Calculated properties

Cu3 In1 Te4 in P$\bar{4}$m2, tetragonal / r²SCAN+rVV10 / ΔE$_f$ -0.17 eV per atom
Cd11 Sr3 in Immm, orthorhombic / DFT-r2SCAN / theoretical band-gap energy 0.00 eV
Bi3 In1 S6 in R3m, rhombohedral / r²SCAN+rVV10 / mass per unit volume 6.16 g/cm3 / energy above the lowest-energy combination of other phases 42 meV per atom / E$_{coh}$ 3.35 eV per atom
N2 Pt1 Ti3 in P6$_3$/mmc, hexagonal / DFT-r2SCAN / avg. imaginary dielectric constant from band-to-band transitions (800–2500 nm) 50.9 / ⟨σ$_{abs}$⟩/V over the 700–1350 nm band for a small sphere in H₂O 4.4 μm² per μm³ / ⟨σ$_{abs}$⟩/V over the 400–700 nm band for a small sphere in H₂O 18.1 μm² per μm³
Al4 Ir3 Tc1 in Pmmm, orthorhombic / DFT-r2SCAN / V/N 13.5 Å^3/atom
Hg1 Te3 Zn2 in Imm2, orthorhombic / DFT-r2SCAN / theoretical band-gap energy 0.87 eV
BaCaMgSb2 in Cmc21 / r²SCAN+rVV10 / total magnetic moment per atom 0.00 μB per atom
Cd1 Hg2 Mg1 Te4 in I$\bar{4}$2m, tetragonal / DFT-r2SCAN / λ (r2SCAN, 0.1 holes/atom) 0.30 / r2SCAN logarithmically averaged phonon energy ħω_log at a doping of 0.1 holes per atom 5.1 meV / superconducting T$_c$ from an anisotropic r2SCAN calculation at a hole concentration of 0.1 per atom 0.0 K / superconducting T$_c$ at 0.1 holes/atom (r2SCAN) 0.0 K
L10 iron palladium(110) surface / DFT-r2SCAN / surface formation energy 1.95 J/m2
bismuth tantalate (BiTaO$_4$) in Pnna, orthorhombic / strained cells' levels (r²SCAN, without spin-orbit coupling) / hole deformation potential Ξ$_h$ 2.0 eV
Al4 Ga1 Sb5 in R3m, rhombohedral / DFT-HSE06 / theoretical minimum direct band gap 1.36 eV [lab value: Al0.8Ga0.2Sb (alloy, F-43m): band gap 1.49 eV (300 K, cast ingot, p-type 8.6e17 to 2.8e18 cm-3, optical)]
B2 Cr1 O6 Y1 in R$\bar{3}$, rhombohedral, transition: either / HSE06 fit to orders / Curie-Weiss temperature from HSE06 energy mapping 7 K
Mg6 O8 V1 in Fm$\bar{3}$m, cubic / r²SCAN+U (remark: the magnetic order is undecided) / largest atomic magnetic moment 0.80 Bohr magnetons / net magnetization 0.08 T / lowest energy among non-FM spin configurations, referenced to FM 0.0 meV per magnetic atom
Ga1 Mn2 Zn1 in P4/mmm, tetragonal / DFT-r2SCAN / largest atomic magnetic moment 3.65 Bohr magnetons / net magnetization 0.00 T / magnitude of the spin polarisation P at the Fermi energy 0.00 % / lowest energy among non-FM spin configurations, referenced to FM -55 meV per magnetic atom
bromine nitrate (NO$_3$Br) in P2$_1$2$_1$2$_1$, orthorhombic / HSE06+D3 / highest Γ-point phonon frequency without LO–TO splitting (HSE06) 1686 1/cm / fraction of the total IR intensity in the strongest line (HSE06) 41 % / HSE06 integrated intensity of the strongest infrared band 1426 km/mol per formula unit / HSE06 total integrated infrared absorption intensity per unit volume 41.38 km/mol per Å³ / position of the strongest IR peak (HSE06) 1298 1/cm
HgZn3S4 in Pmn21 / r²SCANh / electronic part of the relative permittivity (ε$_{el}$) 5.68 / lowest zone-center optical phonon frequency 38 1/cm / highest phonon frequency at Γ with the non-analytical term correction 344 1/cm
CaAs2O6 in P-31m / evGW0 from r²SCAN / minimum vertical QP gap in eigenvalue-only self-consistent GW with fixed W (evGW0) 7.51 eV
KCa2LaF8 in P4/mmm, temperature: 300, mass of: La, mass: 40.1 / Boltzmann equation in r²SCAN, with La's mass set to 40.1 / average lattice thermal conductivity at 300 K (BTE, r2SCAN) with the atomic mass of one element changed 3.78 W m-1 K-1 / largest principal value of the r2SCAN BTE lattice thermal conductivity tensor at 300 K with the mass of one element artificially altered 4.07 W m-1 K-1 / lowest directional κ$_L$ at 300 K (r2SCAN, phonon BTE, mass of one element altered) 3.64 W m-1 K-1 / ratio of κ$_{ph}$ along the most conductive direction to that along the least conductive at 300 K with one element assigned a different mass (Boltzmann transport, r²SCAN meta-GGA) 1.12 / isotopically pure average lattice thermal conductivity at 300 K (r2SCAN, BTE, one element's mass changed) 3.79 W m-1 K-1 / average frequency-normalised phonon broadening at 300 K from Boltzmann transport in r2SCAN with a modified mass for one element 4.41 %
InSbS in Pnma / HSE06+D3 (remark: relaxed again to a volume 9% smaller than its try's) / highest Γ-point phonon frequency without LO–TO splitting (HSE06) 290 1/cm / absolute Raman efficiency of the dominant line above 50 cm⁻¹ at the HSE06 level 11354.0 10⁻⁹ per cm and steradian / area of the dominant Raman line normalised to that of the whole spectrum, from the HSE06 hybrid functional 23 % / total Raman scattering efficiency above 50 cm⁻¹ (HSE06, LO modes excluded) 48660.5 10⁻⁹ per cm and steradian
As4 Cd2 Si1 Sn1 in I$\bar{4}$, tetragonal / DFT-r2SCAN / theoretical minimum direct band gap 0.52 eV
Be2SnSiSb4 in I-4 / DFT-r2SCAN / largest eigenvalue of κ$_{lat}$ (r2SCAN, phonon BTE, T = 300 K) 27.14 W m-1 K-1
Sr3La2Ge3O12 in Ia-3d / DFT-r2SCAN / V/N 15.1 Å^3/atom
Cd1 Cu2 Se2 Sn1 Te2 in C2, monoclinic / DFT-HSE06 / theoretical band-gap energy 0.73 eV
Cu1 In2 Se4 in I$\bar{4}$, tetragonal / DFT-r2SCAN / r2SCAN logarithmically averaged phonon energy ħω_log 7.8 meV / r2SCAN-calculated λ × mean-squared phonon energy 53 meV²
Ca(N3)2 in Fddd / HSE06, on the structure from r²SCANh / ε$_∞$ (HSE06) 2.93
olivine-type LiScSiO$_4$ / BSE on r²SCAN / linear dichroism in O K-edge XAS 0.85 Mb / redshift of the first oxygen K-edge peak from the conduction band onset by the Bethe-Salpeter equation 1.9 eV
wurtzite zinc oxide in P6$_3$mc, hexagonal / DFT-r2SCAN / phononic thermal conductivity κ$_{ph}$ parallel to the crystallographic a axis at 300 K from the BTE at the r2SCAN level 46.57 W m-1 K-1 / r2SCAN lattice thermal conductivity κ$_L$ in the b direction at 300 K from the phonon Boltzmann equation 46.57 W m-1 K-1 / κ$_L$ along c at 300 K (r2SCAN-BTE) 53.28 W m-1 K-1 / r2SCAN BTE mean free path Λ$_{50}$ at 50% thermal conductivity accumulation at 300 K 120.3 nm / direction-averaged phonon thermal conductivity of the isotopically pure crystal at 300 K from the Boltzmann transport equation with r2SCAN 54.10 W m-1 K-1 / Γ$_{4ph}$/Γ$_{total}$ of heat-carrying phonons at 300 K (r2SCAN, BTE) 14.2 % [lab value: thermal conductivity 60 W/(m K) (wurtzite, in the basal plane), thermal conductivity 54 W/(m K) (single crystal, along c, 300 K)]
Ca1 Nb1 O4 in P$\bar{1}$, triclinic / DFT-HSE06 / V/N 14.1 Å^3/atom
Pa1 Pb3(211) surface in Pm$\bar{3}$m, cubic / DFT-r2SCAN / surface formation energy 0.71 J/m2
Ba5Bi2O2 in P4/mmm / HSE06, on the structure from r²SCAN / ε$_∞$ (HSE06) 7.97
α-quartz germania in P3$_2$21, trigonal / r²SCAN with the gap of HSE06, with independent particles / largest principal value of the long-wavelength refractive index n$_∞$ 1.66 / Wemple–DiDomenico oscillator energy 11.5 eV
Ag1 O2 Sc1 in P6$_3$/mmc, hexagonal / DFT-HSE06 / theoretical band-gap energy 3.55 eV [lab value: Ag1 O2 Sc1 (R-3m): optical gap 3.8 eV (powder, diffuse reflectance)]